DFT results

In experiments on LuZn (Pm-3m), the volume is 21.27 Å³/atom (diffraction). GGA-PBEsol gives B2 LuZn [Pm-3m] a volume per atom of 20.3 Å³/atom.

GGA-PBEsol predicts that Rh7Sn3 [C2/m] (at 9 GPa) has a volume per atom of 14.8 Å³/atom.

GGA-PBEsol predicts that HfZr2O [C2] (at 3 gigapascals) has a volume per atom of 16.8 Å³/atom.

PET-OMat-S (machine-learned potential) predicts that In5GaAs3Sb3 [Pmm2] (+1.5% (100) biaxial strain) has a volume per atom of 32.6 Å³/atom.

Experimentally, C14H12Br4 (P-1) at ambient pressure has a volume of 12.28 Å³/atom (100 K, diffraction). SevenNet-0+D3(BJ) (machine-learned potential) gives C14H12Br4 [P-1] (at 1 GPa) a volume per atom of 11.3 Å³/atom.

GGA-PBEsol gives Ag3In2Sn2 [I4mm] a volume per atom of 21.5 Å³/atom.

When RuS2 (Pa-3) is measured, the volume is 14.72 Å³/atom (diffraction). CHGNet 0.3.0 (machine-learned potential) gives ruthenium disulfide (RuS2) [P42/mnm] a volume per atom of 17.4 Å³/atom.

GGA-PBEsol gives Mg3MoN4 [Pmn21] (-0.75% (010) biaxial strain) a volume per atom of 12.6 Å³/atom.

EAM (force field) predicts that TiPdNiAl [P-6m2] (+2% (10-10) biaxial strain) has a volume per atom of 16.4 Å³/atom.

GGA-PBEsol gives Al6N3As2Sb [Cm] a volume per atom of 16.3 Å³/atom.

r2SCAN+SOC gives Pb4CdS2Se3 [R-3m] a volume per atom of 26.8 Å³/atom.

When unstrained VRh3 (Pm-3m) is measured, the volume is 13.66 Å³/atom (diffraction). PET-MAD-S 1.6 (machine-learned potential) gives VRh3 [Pm-3m] (-1.6% (001) biaxial strain) a volume per atom of 13.2 Å³/atom.